Simulation summary

When YTaN2O (alloy, Pnma) is measured, the band gap is 2.1 eV (diffuse reflectance). According to GW (G0W0 from PBEsol), YTaN2O (space group Pmc21) has a calculated electronic band gap of 2.32 eV.

At the r2SCAN+rVV10 level, D03 Fe3Ge (+2.4% axial strain in the [111] direction) shows a calculated electronic band gap of 0.00 eV.

According to B3PW91, ZrSnO4 (space group I-4m2) (+2.4% biaxial strain in the (001) plane, other dimensions held) has a calculated electronic band gap of 4.78 eV.

According to LAK, Hf2SnGeO8 (space group Cmm2) has a calculated electronic band gap of 3.45 eV.

As measured, BiSeBr (Pnma) has an optical gap of 1.54 eV (light polarised E perpendicular to c). At the LDA level, BiSeBr (space group P21/m) shows a calculated electronic band gap of 0.85 eV.

At the HSE06 level, TaMn3Ge2C2 (space group P3m1) shows a calculated electronic band gap of 0.00 eV.

Experimentally, Zn0.6Mg0.4O (alloy, wurtzite, P63mc) has an optical gap of 4.35 eV (film, 298 K, direct-gap plot, excitonic edge, barrier layer, optical transmittance). According to r2SCAN0, Mg2Zn3O5 (space group Cm) has a calculated electronic band gap of 4.40 eV.

At the PBEsol level, MgScZn2 (space group Fm-3m) shows a calculated electronic band gap of 0.00 eV.

According to HSE06, PbZn3Se2Te2 (space group Pm) has a calculated electronic band gap of 1.76 eV.

According to rMS-RPBEl, Au5SiP (space group P4/mmm) has a calculated electronic band gap of 0.00 eV.

When unstrained BP (adamantine, F-43m) is measured, the band gap is 2.0 eV (300 K). At the GW (G0W0 from PBE) level, c-BP (-3.6% isotropic strain within the (111) plane) shows a calculated electronic band gap of 1.59 eV.

At the r2SCAN+SOC level, Sr2CuZn (space group R3m) (+1.2% axial strain in the [11-20] direction) shows a calculated electronic band gap of 0.00 eV.

According to HSE06+D3, ZrSe2Br2 (space group C2/m) has a calculated electronic band gap of 2.07 eV.

According to LDA, Sc4AsP2Bi (space group P2/m) has a calculated electronic band gap of 0.00 eV.

At the LDA level, CaPtMnSi2 (space group I-4m2) shows a calculated electronic band gap of 0.00 eV.

At the AM05+SOC level, RbKSe5 (space group Cm) shows a calculated electronic band gap of 0.62 eV.

At the WC level, HfZr2SiC4 (space group P3m1) shows a calculated electronic band gap of 0.65 eV.

According to HSE06, Lu3ScB8 (space group P6/mmm) (+2% isotropic strain within the (11-20) plane) has a calculated electronic band gap of 0.00 eV.

According to r2SCAN-L, GeSi3 (space group P-4m2) (+0.8% axial strain in the [100] direction) has a calculated electronic band gap of 0.66 eV.

In experiments on ReSSe (alloy, P-1), the optical gap is 1.39 eV (exciton peak in optical absorption). According to LDA, ReSSe (space group P3m1) has a calculated electronic band gap of 0.00 eV.

According to HSE06+D3(BJ), Nb3VS10 (space group Pm) has a calculated electronic band gap of 0.88 eV.

According to PBE0, MgWS4 (space group P2/c) ((100) in-plane biaxial strain of -4.5%, no out-of-plane cell relaxation) has a calculated electronic band gap of 1.13 eV.

According to HSE06, NiAs-type SnCu (space group P63/mmc) (+1% isotropic strain within the (0001) plane) has a calculated electronic band gap of 0.00 eV.

At the HSE06 level, PdGeS4 (space group P2/m) (at 8 GPa) shows a calculated electronic band gap of 0.00 eV.

At the HSE06 level, Mn3HgTe4 (space group P1) (-3% axial strain in the [010] direction) shows a calculated electronic band gap of 1.94 eV.

At the HSE06 level, Ge7Sb (space group R3m) shows a calculated electronic band gap of 0.00 eV.

According to DD-r2SCANH, CdZn5SSe5 (space group Cm) ([001]–[010] shear strain: +3.6%) has a calculated electronic band gap of 2.78 eV.

At the r2SCAN+rVV10 level, SnIn2Se4 (space group R-3m) shows a calculated electronic band gap of 0.00 eV.

According to HSE06, ScFeO3 (space group Amm2) (remark: not the ground state; doubtful) has a calculated electronic band gap of 2.65 eV.

According to GW (G0W0 from r2SCAN), Na4Au2PBi (space group Amm2) has a calculated electronic band gap of 0.73 eV.

According to HSE12s, MgTa2Sn (space group P4/mmm) has a calculated electronic band gap of 0.00 eV.

At the SOGGA11 level, In3Al4P7 (space group R3m) (on the lattice of In3Al4As7) shows a calculated electronic band gap of 0.85 eV.